Crystal	Space group	System	Theory	Remark	Volume [Å3/atom]	lab value
ordered RbCl$_{0.8}$I$_{0.2}$	P4/mmm	under 1.5 GPa pressure	SevenNet-0+D3(BJ) (machine-learned potential)	-	34.9	-
TiTaCo$_{3}$Al$_{3}$	Pmm2	under 6 GPa pressure	MACE-MPA-0 (machine-learned potential)	doubtful: it relaxed to a cell whose proportions differ from the given one's by over 8%	13.1	-
BaSrMn2O6	Fm-3m	-	PBE	not the ground state	11.9	-
Zr$_{3}$CN$_{2}$	C2/m	-	r2SCAN	-	12.4	-
ordered Sc$_{0.5}$Al$_{0.5}$N	R$\bar{3}$m	-	MACE-MPA-0 (machine-learned potential)	-	10.0	-
TiVMn	Imma	-	PBE	-	13.8	-
AuSb2	Fm-3m	-	BLYP	-	29.2	volume 24.57 Å³/atom (diffraction)
LaYTa$_{2}$O$_{8}$	C2	+1.5% (001) biaxial strain	r2SCAN	-	13.3	-
BaFe$_{2}$SnO$_{6}$	R3	-	SevenNet-0 (machine-learned potential)	-	13.0	-
SnGe	F-43m	-1.5% biaxial strain in the (110) plane	LDA	-	27.6	-
ordered Mg$_{0.5}$Zn$_{0.5}$O	Cmmm	-1.6% (001) biaxial strain	PBE+D3	-	12.5	-
CaNi$_{2}$O$_{4}$	I4$_{1}$/a	-	PBE	-	11.7	-
SrCd3F8	Pm-3m	at 8 GPa	PET-OMat-S (machine-learned potential)	-	13.4	-
GeSb$_{2}$Se$_{4}$	I$\bar{4}$m2	under 3 GPa pressure	PBE	-	25.4	-
ZnS	Fm$\bar{3}$m	under 12 GPa pressure	PET-MAD-S 1.6 (machine-learned potential)	-	14.7	ZnS (4-layer polytype, P63mc) at ambient pressure: volume 19.81 Å³/atom (diffraction)
NbSiC$_{2}$	P$\bar{4}$m2	-	PET-OMat-S (machine-learned potential)	-	12.5	-
BAlSb$_{2}$	R3m	-1% (0001) biaxial strain	vdW-DF-C09	-	23.6	-
Ti4In2CN	P-3m1	-	PBEsol	-	14.4	-
scheelite-type RbTcO$_{4}$	-	-	PBEsol	-	18.5	volume 18.70 Å³/atom (diffraction)
ordered Sn$_{0.125}$Ge$_{0.875}$	R3	+3.6% (0001) biaxial strain	PET-MAD-S 1.6 (machine-learned potential)	-	23.3	-
Cd$_{2}$PbSe$_{3}$	I$\bar{4}$m2	-	PBE+D3(BJ)	-	32.5	-
In$_{2}$GaPAs$_{2}$	Imm2	-	PET-OMat-S (machine-learned potential)	-	26.5	-
PbSnO$_{3}$	P4mm	-	rev-vdW-DF2	-	14.0	PbSnO3 (Fd-3m): volume 15.39 Å³/atom (diffraction)
zinc-blende AlP	F-43m	-	PET-OMat-S (machine-learned potential)	-	20.9	-